crystal, symmetry, case, method, volume per atom [Å³/atom], experiment
Pd, Fm-3m, -, MS2, 15, volume = 14.75 Å³/atom (diffraction)
PbSi7C8, P3m1, at 12 GPa, GFN1-xTB (tight binding), 11, -